Simulation summary

Q: What does WC give for SrMgPdSi2 (space group F222)?
A: The volume is 19 Å³ per atom.

Task: estimate the r²SCAN+rVV10 result for Cs2MnF2Cl4 (space group I4/mmm).
Answer: volume 26 Å³ per atom

Task: estimate the PET-MAD-S 1.6 (machine-learned potential) result for B20 NiSi (space group P213) (-1.2% uniaxial strain along [001]).
Answer: volume 11 Å³ per atom
Experimentally, unstrained NiSi (Pnma) has a volume of 12.09 Å³/atom (diffraction).

Q: What does PET-OMat-S (machine-learned potential) give for BeO (space group P42/mnm) (-2% biaxial strain in the (110) plane)?
A: The volume is 7 Å³ per atom.
As measured, unstrained BeO (P42/mnm) has a volume of 6.97 Å³/atom (diffraction).